Computed values

crystal & symmetry & case & method & remark & result & observed \\
\hline
Mg3SrC8 & Cm, #8 & - & PET-OMat-S (machine-learned potential) & doubtful: the cell and its end members may not have kept one structure & mixing enthalpy with respect to C2/m MgC2 and C2/m SrC2 58.03 meV/atom & - \\
Mg2PdSn2 & I41/amd & - & vdW-DF2 & - & density of states N(E) averaged over approximately E_F ± 0.2 eV 0.254 states/eV per atom & - \\
α-ZrNCl & Pmmn, #59 & atomically thin sheet, 2 layers & HSE06+D3(BJ) & - & theoretical bandgap 2.93 eV & bulk ZrNCl (R-3m): band gap = 2.5 eV \\
BiCa4Te2I & I4/mmm, #139 & - & LDA & doubtful & CBM effective mass 0.32 m_e & - \\
(10-10)-oriented Bi2PdY6 surface & P-62m, #189 & 7.2 Å film & HSE06 & - & theoretical bandgap 0.00 eV & - \\
(100)-oriented Co2CaB2N surface & I4/mmm, #139 & 6.9 Å film & HSE06 & doubtful: it includes the strain energy of another functional's geometry & surface energy σ 1.43 J/m^2 & - \\
Sn2ZnO3 & Pmn21 & sheet, 2 layers & HLE16 & - & directionally averaged hole effective mass (harmonic mean) 1.980 m_e & - \\
(100)-oriented Pd2Pt3Fe4 surface & C2/m, #12 & 8.0 Å film & r2SCAN & - & magnetic moment per atom 1.69 μ_B/atom & - \\
TiTaCr4 & F-43m & Mn substituting for Ti, 1 in 4 & r2SCAN+rVV10 & - & density of states N(E) averaged over approximately E_F ± 0.4 eV 0.654 states/eV per atom; degree of spin polarisation around E_F 14.99 %; net magnetic moment of the simulation cell (spin only) 4.408 μB; max. atomic spin moment m_s 3.621 μB & - \\
SnCs2BrCl3I2 & Fmm2, #42 & - & r2SCAN & - & CBM effective mass 0.42 m_e & - \\
kotulskite (PdTe) & - & (10-10) face, 7.2 Å film & HSE06 & - & density of states N(E) averaged over approximately E_F ± 0.2 eV 0.304 states/eV per atom & - \\
CaScB4 & P6/mmm & (11-20) surface, 9.5 Å film & PBEsol & - & surface energy σ 2.26 J/m^2 & - \\